DFT results

Crystal & Space group & System & experiment & Method & Remark & Result \\
\hline
Mn3SnC & Cmcm, no. 63 & - & Mn3SnC (cubic antiperovskite, Pm-3m): ordered moment = 2.5 μB (for Mn, 6 K, neutron powder diffraction) & BEEF-vdW & - & density of electronic states g(E) within roughly 0.4 eV on either side of the Fermi level 0.671 states/eV per atom; spin polarization near E$_F$ -28.63 %; highest spin magnetic moment among all atomic sites 2.792 μB \\
AgAlCo$_2$ & No. 187 & Zn on the Ag site, 1 in every 9 substituted & - & r2SCAN & - & density of electronic states g(E) within roughly 0.4 eV on either side of the Fermi level 0.555 states/eV per atom \\
Co$_3$Ir$_3$Mo$_2$ & No. 6 & neutral Co-on-Ir antisite (site 1 of 3), calculated in a cell of 32 atoms & - & PBEsol & - & density of electronic states g(E) within roughly 0.4 eV on either side of the Fermi level 0.841 states/eV per atom; spin polarization near E$_F$ 3.07 %; cell spin magnetic moment 5.037 μB; highest spin magnetic moment among all atomic sites 0.723 μB \\
Ag5Al4 & I4/mmm & - & - & BEEF-vdW & - & density of electronic states g(E) within roughly 0.4 eV on either side of the Fermi level 0.266 states/eV per atom \\
CN$_3$Nb$_3$Zr & No. 156 & O on the N site (site 1 of 3), 1 in every 12 substituted & - & MS-B86bl & - & density of electronic states g(E) within roughly 0.4 eV on either side of the Fermi level 0.360 states/eV per atom \\
Cs$_2$I$_6$NaV & No. 164 & neutral Ar at an interstitial site, calculated in a cell of 30 atoms & - & MS-PBEl & doubtful: the cells may be in different spin or electronic states, so their differences needn't come from the stated change & density of electronic states g(E) within roughly 0.4 eV on either side of the Fermi level 0.155 states/eV per atom \\
Sc$_3$SiZr$_5$ & No. 42 & - & - & MS-B86bl & - & density of electronic states g(E) within roughly 0.4 eV on either side of the Fermi level 1.226 states/eV per atom \\
B$_2$V$_3$ & No. 127 & La on the vanadium site (12-fold site), 1 in every 18 substituted & - & r2SCAN & - & density of electronic states g(E) within roughly 0.4 eV on either side of the Fermi level 0.371 states/eV per atom \\